PtAl2 (space group Fm-3m)
functional: optB86b-vdW on r2SCAN geometries
heat of formation: -0.88 eV atom⁻¹
measured: formation enthalpy -0.8706 eV/atom (quoted from the de Boer and Pretorius compilations)

Ru2Al3 (space group I4/mmm)
functional: DFT (r2SCAN)
heat of formation: -0.77 eV atom⁻¹